SrZnO2 (R-3m) / rigid-ion Morse (force field) (remark: doubtful: it relaxed to a cell whose proportions differ from the given one's by over 8%) / V/N 19.7 A^3/atom; vs measured: SrZnO2 (Pnma): volume 13.90 Å³/atom (diffraction)
PtAg5 (P-62m) / EAM (force field) / V/N 16.3 A^3/atom
ordered Ba0.5Sr1.5MgSi2O7 (Cm) / PBEsol / V/N 14.1 A^3/atom
MoCrAsP3 (Cm) / HSE06 / V/N 13.9 A^3/atom
RbSrCl2Br (P4/mbm) / PET-OMAD-S (machine-learned potential) / V/N 34.3 A^3/atom
Ni3Pt3Al2 (Fmmm) / EAM (force field) (remark: doubtful: it relaxed to a cell whose proportions differ from the given one's by over 8%) / V/N 13.4 A^3/atom
CsPb2Cl5 (Immm) / r2SCAN / V/N 31.3 A^3/atom; vs measured: CsPb2Cl5 (I4/mcm): volume 30.19 Å³/atom (223 K, diffraction)
PbSn4STe4 (I4/mmm) / rev-vdW-DF2 / V/N 32.6 A^3/atom
Ca2AgInSe4 (I-42m) / PET-MAD-S 1.6 (machine-learned potential) / V/N 31.6 A^3/atom
Mg2Pd5Ag2Au3 (C2/m) / SevenNet-l3i5 (machine-learned potential) / V/N 16.7 A^3/atom
TiV3N2 (Imma) / GFN1-xTB (tight binding) / V/N 10.4 A^3/atom
CsRbLi2Mo2O8 (P3) / MACE-MPA-0 (machine-learned potential) / V/N 19.8 A^3/atom
CuGa3P2S2 (P-4m2) / SOGGA11 / V/N 19.6 A^3/atom
Ti3MoZn2 (Cmmm) / AM05 / V/N 15.1 A^3/atom
Ge2SbSe3 (P21/m) / rVV10 / V/N 27.4 A^3/atom
ZrRuFeSn (P-43m) / r2SCAN / V/N 15.8 A^3/atom